{"compound": "NbTe4", "space_group": "P4/mcc", "method": "DFT-LDA", "mean atomic volume [Å³/atom]": 27.7, "experiment": "volume 28.88 Å³/atom (diffraction)"}
{"compound": "Au2O3", "space_group": "Fdd2", "system": "P = 4 GPa", "method": "PET-OMat-S (machine-learned potential)", "mean atomic volume [Å³/atom]": 13.2, "experiment": "Au2O3 (Fdd2) at ambient pressure: volume 12.95 Å³/atom (diffraction)"}
{"compound": "B6O", "space_group": "R-3m", "system": "-1.5% uniaxial strain along [0001]", "method": "GGA-PBEsol", "mean atomic volume [Å³/atom]": 7.2, "experiment": "unstrained B6O (R-3m): volume 7.37 Å³/atom (diffraction)"}
{"compound": "GaAlNAs", "space_group": "Pmm2", "system": "ε_biax = +2.25% in the (001) plane", "method": "GGA-PBE", "mean atomic volume [Å³/atom]": 16.9}